BaCaZr2O6 (P4/mmm), constrained to the BaCaTi2O6 lattice by r2SCAN → average distance from each atom to its closest neighbor 2.123 Å, Zr-site bond length averaged over the 6 nearest neighbours 1.965 Å
carbon tet (I-42m) by r2SCAN+D3(BJ) → cell volume per atom 24.8 Å³/atom
diplatinum silicide (I4/mmm), +1.2% isotropic strain within the (100) plane by SCAN+rVV10 → cell volume per atom 15.0 Å³/atom [experiment: unstrained Pt2Si (I4/mmm): volume 15.49 Å³/atom (diffraction)]
Li3MgRu4Zn4 (Cm) by PBEsol → electronic density of states near the Fermi level (within about 0.4 eV) 0.501 states/eV per atom, Hill shear modulus 38.27 GPa, Hill Young's modulus EH 104.2 GPa, VRH Poisson's ratio 0.361, longitudinal sound velocity vl (polycrystalline) 4.874 km s⁻¹, transverse sound velocity vt of the polycrystalline aggregate 2.273 km s⁻¹
Fe5Mn3 (I4/mmm) by PBEsol → calculated band gap Eg 0.00 eV
Ti3TaCo4Al4 (Pmm2) by r2SCAN → electronic density of states near the Fermi level (within about 0.4 eV) 0.916 states/eV per atom
scheelite-type yttrium vanadate, uniaxially strained by -1.5% along [001] by HSE06 (remark: doubtful) → CBM effective mass 2.97 m_0
Ni2SiGe (Fm-3m) by r2SCAN → lowest q = 0 optical phonon frequency ν_opt (minus sign if imaginary) 126.0 1/cm
tungsten sulfide tetrachloride (P-1) by r2SCAN+D3(BJ) → lattice parameter a 6.044 Å, b 6.895 Å, unit-cell parameter c 8.174 Å, theoretical density 3.857 g/cc, average distance from each atom to its closest neighbor 2.228 Å [experiment: a = 6.092 Å (single crystal, single-crystal X-ray diffraction, on the paper's own axes), density 3.76 g/cm³ (single crystal, X-ray density, X-ray diffraction)]
Sn2GeSSe5 (P3m1) by LDA → cell volume per atom 22.9 Å³/atom
MgSc2SiSe6 (R-3) by SevenNet-0 (machine-learned potential) → elastic stiffness coefficient c44 18.59 GPa, VRH Poisson's ratio 0.325, longitudinal sound velocity vl (polycrystalline) 4.042 km s⁻¹, transverse sound velocity vt of the polycrystalline aggregate 2.057 km s⁻¹, elastic Debye temperature θD 241.1 K
C10H8Br2F2N2Pd (P-1) by r2SCAN+rVV10 (remark: doubtful: it includes the strain energy of another functional's geometry) → enthalpy of formation -0.24 eV per atom